Calculated properties

With PET-OMat-S (machine-learned potential), we obtain for Sc6Bi2SbS3 [C2/m, No. 12] (remark: without LO-TO splitting) a highest zone-center phonon of 285 cm⁻¹. Calculations on La3Cu2Ge4 [C2/m, No. 12] with WC yield a density of states within about 0.2 eV of the Fermi level of 0.442 states/eV per atom. Calculations on Ti2Nb2MoNi [P4mm, No. 99] ((110) biaxial strain, ε = +1.5%) with DFT (r2SCAN) yield a volume of 16.0 Å³ per atom. Calculations on C5FeO5 [C2/c, No. 15] (under 4 GPa pressure) with r2SCAN+D3(BJ) (remark: doubtful) yield a hole mass (harmonic mean over directions) of 5.240 m_e. With DFT (PBEsol), we obtain for MnNi7 [Cmmm] (on the lattice of MnPd7) a theoretical band gap of 0.00 eV. Calculations on MgHf4Co5 [P4/mmm, No. 123] with MS0 (remark: doubtful: it includes the strain energy of another functional's geometry) yield a formation energy of -0.31 eV per atom. Calculations on Pd3RhNi [Cm, No. 8] with MACE-MPA-0 (machine-learned potential) yield a formation energy of 0.07 eV per atom. Calculations on MgCd2SSe2 [Imm2, No. 44] with TPSS yield a formation energy of -0.87 eV per atom. With hybrid DFT (HSE06), we obtain for MgYCu4 [F-43m] a formation energy of -0.24 eV per atom. With vdW-DF2, we obtain for Ga6AlAsSb6 [R3m, No. 160] a density of states within about 0.4 eV of the Fermi level of 0.060 states/eV per atom. With r2SCAN+D3(BJ)-ATM, we obtain for C3H7NO2 [P-1] (at 2 GPa) a volume of 7.7 Å³ per atom. Measurements on C3H7NO2 (P-1) at ambient pressure find a volume of 9.91 Å³/atom (diffraction). Calculations on Ca3MoO6 [C2/m, No. 12] with DFT-LDA yield an electron effective mass of 1.05 electron masses. Calculations on YScAu2Ge2 [P3m1] with PET-MAD-S 1.6 (machine-learned potential) yield a volume of 19.8 Å³ per atom. With DFT (PBEsol), we obtain for MgScNO [Pbcm, No. 57] (under 1.5 GPa pressure) a volume of 12.1 Å³ per atom. Calculations on FeCo3Au3 [Cm] with hybrid DFT (HSE06) yield a density of states within about 0.2 eV of the Fermi level of 0.243 states/eV per atom, a spin polarisation near the Fermi level of -16.89 % and a largest spin moment on one atom of 3.387 μB. With PET-OMat-S (machine-learned potential), we obtain for B3Al5As3Sb5 [R3m, No. 160] a lowest optical phonon at the zone centre (negative if imaginary) of 26.33 cm⁻¹. Calculations on KHSe [P21/m] with hybrid DFT (HSE06) (remark: doubtful: it relaxed to a cell whose proportions differ from the given one's by over 8%) yield a lowest optical phonon at the zone centre (negative if imaginary) of 39.51 cm⁻¹. Calculations on FeCoNi6B4 [Amm2] (at 4 GPa) with DFT (r2SCAN) yield a longest distance from B to its first shell of neighbours of 2.179 Å and a change in volume of -1.507 %. Calculations on 3R-molybdenum(IV) selenide (uniaxial strain ε = +2% along [0001]) with HSE06+D3 yield a theoretical smallest direct gap of 2.052 eV and a hole mass (harmonic mean over directions) of 0.942 m_e. In the lab, MoSe2 (phase not stated) shows a hole mass of 0.75 m_e (monolayer, spin-resolved, heavier of two spin-split valence bands). In the lab, unstrained MoSe2 (P63/mmc) shows a smallest direct gap of 1.57 eV (300 K, A exciton transition energy, exciton binding not added). Calculations on FeCo2Ge [P4/mmm, No. 123] with DFT (PBEsol) yield a density of states within about 0.2 eV of the Fermi level of 0.823 states/eV per atom, a mean Fermi velocity of 2.507 10⁵ m/s, a spin polarisation near the Fermi level of -56.72 %, a shear modulus (Hill average) of 75.64 GPa, a Young's modulus (Hill average) of 202.5 GPa and an elastic constant C11 of 326.6 GPa. Calculations on CaB2Se4 [I4/m, No. 87] (lattice fixed to that of CaB2S4) with DFT (r2SCAN) yield a hole mass (harmonic mean over directions) of 0.635 m_e. With HSE06+D3(BJ), we obtain for C4H8N10O8 [P-1, No. 2] a theoretical band gap of 3.70 eV. With GAM, we obtain for Ag2CdSiSSe3 [Cm, No. 8] an elastic Debye temperature of 196.8 K. Calculations on Ag2CoSiTe4 [I-42m] (+0.8% biaxial strain in the (001) plane) with PET-OMat-S (machine-learned potential) yield a volume of 29.7 Å³ per atom. With DFT (PBEsol), we obtain for CaPbTe2 [P4/mmm] a hole mass (harmonic mean over directions) of 0.120 m_e, a shear modulus (Hill average) of 24.07 GPa, a Young's modulus (Hill average) of 60.78 GPa, an elastic constant C11 of 76.63 GPa and an elastic constant C12 of 43.93 GPa. Calculations on C10H6O6 [C2/c, No. 15] (under 6 GPa pressure) with HSE06+D3 yield a theoretical smallest direct gap of 3.023 eV. With PET-OMat-S (machine-learned potential), we obtain for NbAlCo2 [Amm2, No. 38] a shear modulus (Hill average) of 73.78 GPa, a Young's modulus (Hill average) of 193.8 GPa, a Poisson's ratio (Hill average) of 0.313, a longitudinal speed of sound in a polycrystal of 6.041 km/s, a transverse speed of sound in a polycrystal of 3.152 km/s and an elastic Debye temperature of 443.2 K. Calculations on A15 V3Au [Pm-3n] (+1% uniaxial strain along [001]) with DFT (r2SCAN) yield a density of 10.16 g/cm³, a mean distance to the nearest neighbour of 2.489 Å, a shortest distance from Au to its first shell of neighbours of 2.706 Å, a longest distance from Au to its first shell of neighbours of 2.725 Å and a mean transverse strain of -0.226 %. Calculations on SnCu3O4 [Pc, No. 7] with DFT (r2SCAN) yield a magnetic moment of 0.14 μB per atom. With HSE03, we obtain for HfZr2CrC4 [P1] (Cm order) (remark: doubtful: it includes the strain energy of another functional's geometry) an energy relative to the C2/m order of 6.790 meV/atom. Calculations on AlBiTe [Cmc2_1, No. 36] (lattice fixed to that of AlBiSe) with DFT (r2SCAN) yield a density of states within about 0.2 eV of the Fermi level of 0.202 states/eV per atom. With DFT (PBEsol), we obtain for VRh3 [P63/mmc] a volume of 13.2 Å³ per atom. As measured, VRh3 (Pm-3m) has a volume of 13.55 Å³/atom (diffraction).